Calculated properties

According to PBEsol, InFeBr6 (P-1) has a cell volume per atom of 26.6 Å³ per atom. According to LDA, A15 V3Ge (Pm-3n) (+2.4% uniaxial strain along [110]) has a cell volume per atom of 12.8 Å³ per atom. As measured, unstrained V3Ge (Pm-3n) has a volume of 13.48 Å³/atom (diffraction). According to SevenNet-0+D3(BJ) (machine-learned potential), Sc2TaNbO8 (P-1) has a bulk modulus B0 of 196 GPa. At the r2SCAN+rVV10 level, Ti5MoCo4 (P4/mmm) (-1.5% biaxial strain parallel to (110)) shows a N(E) within ~0.2 eV of EF of 0.934 states/eV per atom, a strain energy of 5.249 meV/atom and an average in-plane normal stress (+ tensile, − compressive) of -4.506 GPa. According to r²SCAN, K4CdN2 (R-3m) has an E_f of 0.21 eV per atom. According to optPBE-vdW, yttrium hypocarbide electride (R-3m) has an E_f of -0.42 eV per atom. At the r²SCAN level, In2NAs (R3m) (remark: doubtful) shows a basal-plane resistivity due to electron-phonon scattering at room temperature of 61.97 μΩ-cm, a phonon-limited resistivity along the c axis at room temperature of 121.1 μΩ-cm, a λep of 0.253 and an average distance an electron travels between collisions at room temperature of 10.24 nm. According to AM05, Mg2SiO4 (Fd-3m) (-3.6% biaxial strain in the (001) plane) (remark: without LO-TO splitting) has an ω_max(Γ) of 869 cm⁻¹. When unstrained Mg2SiO4 (spinel, Fd-3m) is measured, the highest zone-centre phonon is 837 cm⁻¹ (powder, micro-Raman). According to vdW-DF3-opt2, Zr4InGeN2 (P-6m2) has a computed band gap of 0.00 eV. According to PBEsol, NdTeF (Cmme) has a computed band gap of 0.00 eV. According to LDA, KHf2N3 (P-3m1) has a computed smallest direct gap of 2.275 eV. At the HSE06 level, Y2Sc3N5 (R3m) shows a computed band gap of 3.38 eV. According to optB88-vdW, Ru3Cu2Al5 (P4/mmm) has an E_f of -0.50 eV per atom. According to GW (G0W0@HSE06), orthorhombic lanthanum scandium oxide (under biaxial strain of +1.6% in the (001) plane, other dimensions fixed) has a computed band gap of 6.76 eV. In experiments on unstrained LaScO3 (Pnma), the band gap is 6.0 eV (onset of optical conductivity). According to SevenNet-0 (machine-learned potential), Au (Fm-3m) (-1.5% biaxial strain in the (111) plane) has a cell volume per atom of 18.1 Å³ per atom. Experimentally, unstrained Au (Fm-3m) has a volume of 16.88 Å³/atom (293 K, diffraction). According to PBEsol, HgGa4Sb4Te (R3m) has a Voigt–Reuss–Hill shear modulus of 26.04 GPa, a VRH-averaged elastic modulus E of 66.37 GPa, a c11 of 85.96 GPa, a c12 of 29.93 GPa, a c13 of 28.05 GPa and a c33 of 98.45 GPa. According to vdW-DF-C09, Sr2IrH5 (I4mm) has a cell volume per atom of 13.4 Å³ per atom. At the PBEsol0+SOC level, ordered MgAs0.5P3.5 (P1) (under biaxial strain of +2% in the (001) plane, other dimensions fixed) shows a computed smallest direct gap of 1.885 eV, a strain energy of 6.818 meV/atom and an average in-plane normal stress (+ tensile, − compressive) of 2.658 GPa. At the r²SCAN level, ordered Sn0.125Ge0.875 (Pmm2) shows a N(E) within ~0.2 eV of EF of 0.016 states/eV per atom. At the HSE06 level, Li2Ga2SSe3 (C2) shows a computed smallest direct gap of 3.403 eV and a hole effective mass mh* harmonically averaged over directions of 0.509 m0. According to r²SCAN, Nb2VFe3Ir3Ni3 (P-1) (remark: doubtful) has a net spin moment of 0.45 μB/atom. At the r2SCAN+D3(BJ) level, HfTi2GeO8 (Cmm2) shows a cell volume per atom of 10.6 Å³ per atom. At the PET-MAD-S 1.6 (machine-learned potential) level, In2GaAl3As6 (C222) shows an E_f of -0.49 eV per atom. At the r²SCAN level, Rb2PoI6 (I4/m) shows a wavenumber of the lowest-lying optical phonon at the Brillouin zone centre (negative if imaginary) of 14.38 cm⁻¹, an orientationally averaged electronic relative permittivity εr,∞ of 4.553 and a zero-frequency electronic refractive index (directional average) of 2.134. At the SevenNet-l3i5 (machine-learned potential) level, ZrNi6P4 (P-6m2) shows an E_f of -0.72 eV per atom. At the r2SCAN+D3(BJ)-ATM level, rubidium hexabromotellurate(IV) (I4/m) shows an orientationally averaged electronic relative permittivity εr,∞ of 3.735, a zero-frequency electronic refractive index (directional average) of 1.933 and a birefringence (ne − no) of -0.008. According to DD-r2SCANH, ordered Ga0.2Al0.8N (I4/m) (uniaxial [001] strain of +0.5%) has a computed band gap of 5.44 eV. At the PBEsol+SOC level, rutile molybdenum(IV) oxide shows a net spin moment of 0.64 μB/atom. According to MACE-MPA-0+D3(BJ) (machine-learned potential), Ba3SSe2 (P-3m1) has an E_f of -2.13 eV per atom. According to r²SCAN, Tl2AsPF8 (C2) has a cell volume per atom of 18.4 Å³ per atom. According to r²SCAN, W5Mo4 (I4/mmm) (at 10 GPa) (remark: without LO-TO splitting) has an ω_max(Γ) of 270 cm⁻¹. According to r²SCAN, CdTiTeO6 (P312) has an E_f of -1.92 eV per atom.